MACE-MPA-0+D3(BJ) (machine-learned potential) gives Sn4S3O5 (P1) a volume of 15.5 Å³ per atom.

r2SCAN meta-GGA gives the trigonal Pb3SSeTe(11-20) surface (P3m1) (8.7 Å thick) a calculated band gap of 1.38 eV.

GGA-PBEsol gives Y$_3$Ga$_2$InN$_6$ (Cm, monoclinic) a mean distance from Ga to its 6 nearest neighbours of 2.267 Å.

PET-OMAD-S (machine-learned potential) predicts that a P$_{Se}$ center in Cd$_2$SeTe (R3m, rhombohedral) (1 out of 7) has a substitution energy of 1.51 eV.

GGA-PBEsol predicts that the (100) surface of W2MoSi6 (C2/m) (11.8 Å film) has a work function of 4.87 eV.

When YAlO3 (perovskite, Pnma) is measured, the formation enthalpy is -1813.4 kJ/mol (298 K). GGA-PBE predicts that YAlO3 (R32) (remark: doubtful: it includes the strain energy of another functional's geometry) has a formation energy of -3.07 eV per atom.

GGA-PBE gives a Sb$_{W}$ center in W$_2$MoNbS$_8$ (P$\bar{6}$m2, hexagonal) (1 out of 6) (remark: doubtful: it includes the strain energy of another functional's geometry) a substitution energy of 5.25 eV.

vdW-DF-cx predicts that an isolated sheet of scandium sesquitelluride (R$\bar{3}$m, rhombohedral) (3-layer stack) has a mean electron effective mass of 0.45 electron masses.

PET-OMat-S (machine-learned potential) predicts that CoCu (P6$_3$/mmc, hexagonal) has an elastic constant C44 of 54.11 GPa, a Poisson's ratio (Hill average) of 0.324, a longitudinal speed of sound in a polycrystal of 5.390 km/s, a transverse speed of sound in a polycrystal of 2.751 km/s and an elastic Debye temperature of 408.7 K.

DFT-LDA gives NiAs-type chromium monoantimonide (P6$_3$/mmc, hexagonal) a net magnetic moment of 1.43 μB per atom.

RPBE gives Mg$_2$HgZn$_2$Te$_5$(11$\bar{2}$0) surface (R3m, rhombohedral) (d$_{slab}$ = 4.5 Å) (remark: doubtful: it includes the strain energy of another functional's geometry) a surface energy of 0.15 J/m².

HSE06@PBE gives Ga3AsPSb (P1) a calculated band gap of 1.10 eV.

GGA-PBE predicts that Ge2SbAuTe5 (P3m1) has a lattice constant a of 4.249 Å and a lattice constant c of 16.18 Å.

PET-OMat-S (machine-learned potential) gives a Ga$_{Ge}$ center in GeSiO$_4$ (I$\bar{4}$, tetragonal) (1 out of 5) a substitution energy of 1.51 eV.

MACE-MPA-0 (machine-learned potential) gives the (101) surface of PdPb2 (I4/mcm) (4.5 Å film) a surface energy of 0.49 J/m².

revPBE predicts that a Pt$_{Ag}$ center in metallic silver (C2/m, monoclinic) (12.5% Pt substitution) has a density of states within about 0.4 eV of the Fermi level of 0.255 states/eV per atom.

r2SCAN+rVV10 gives a F$_{H}$ center in cubic titanium(II) hydride (1 out of 16) a density of states within about 0.4 eV of the Fermi level of 0.535 states/eV per atom.

revPBE predicts that In$_3$AsSbP (Cmc2$_1$, orthorhombic) has a calculated band gap of 0.00 eV.

PET-OMat-S (machine-learned potential) predicts that TiCuAl$_2$ (Imm2, orthorhombic) has a shear modulus (Hill average) of 49.92 GPa, a Young's modulus (Hill average) of 128.8 GPa, a Poisson's ratio (Hill average) of 0.290, a longitudinal speed of sound in a polycrystal of 6.105 km/s, a transverse speed of sound in a polycrystal of 3.317 km/s and an elastic Debye temperature of 445.4 K.

GGA-PBE gives pyrite-type palladium diselenide(111) surface (d$_{slab}$ = 7.3 Å) a density of states within about 0.2 eV of the Fermi level of 0.676 states/eV per atom.

GGA-PBE predicts that Pd2SiGe (Pmc21) has a density of states within about 0.4 eV of the Fermi level of 0.267 states/eV per atom.

GGA-PBE gives Ga$_3$BP$_3$Sb (P3m1, trigonal) a density of states within about 0.4 eV of the Fermi level of 0.131 states/eV per atom.

GGA-PBE predicts that the (100) surface of MoFeP (Pnma) (5.9 Å film) (remark: doubtful) has a density of states within about 0.2 eV of the Fermi level of 1.477 states/eV per atom.

DFT-LDA gives beta-iron tetraphosphide (remark: doubtful: it includes the strain energy of another functional's geometry) a formation energy of -0.49 eV per atom.

r2SCAN+D3(BJ) predicts that a neutral Sb vacancy in SbTe2I (Pmma) (32-atom cell) has a density of states within about 0.4 eV of the Fermi level of 0.407 states/eV per atom.

PBE+D3(BJ) gives HfSnSe$_4$ (Cm, monoclinic) a volume of 25.3 Å³ per atom.

HSE06 hybrid DFT gives N substituting for O (1-fold site) in tetragonal PbTiO3 (P4mm) (under +0.5% of biaxial strain in the (001) plane, 16.7% N) (remark: doubtful) a calculated widest gap near the Fermi level of 1.554 eV, a net spin moment of the cell of 1 μB and a largest spin moment on one atom of 0.553 μB.

rev-vdW-DF2 gives a Br$_{Te}$ center (next to 6 Ge) in Ge$_2$SbGaTe$_5$ (P3m1, trigonal) (20% Br substitution) a lattice constant a of 4.176 Å, a lattice constant c of 17.32 Å, a mean distance from the doped site to its 6 nearest neighbours of 3.115 Å and a change in volume per atom of 2.348 %.

In the lab, Ba2ZrTiO6 (alloy, Pm-3m) shows a band gap of 3.3 eV (diffuse reflectance). HSEsol gives Ba$_2$ZrTiO$_6$ (Fm$\bar{3}$m, cubic) a calculated widest gap near the Fermi level of 3.799 eV and a calculated gap between filled and empty levels of 3.799 eV.

GGA-PBEsol predicts that Ga$_4$AlP$_4$As(100) surface (Imm2, orthorhombic) (d$_{slab}$ = 3.9 Å) has an electron affinity of 3.80 eV.

PBEsol+D3(BJ) predicts that Al$_3$InAsSb$_3$(11$\bar{2}$0) surface (R3m, rhombohedral) (d$_{slab}$ = 8.7 Å) has an electron affinity of 4.20 eV.

r2SCAN meta-GGA predicts that a N$_{C}$ center in Al$_2$CS (R3m, rhombohedral) (1 in every 7, with -3.6% equibiaxial strain parallel to (0001) in the ordered crystal's frame) has a substitution energy of -1.84 eV.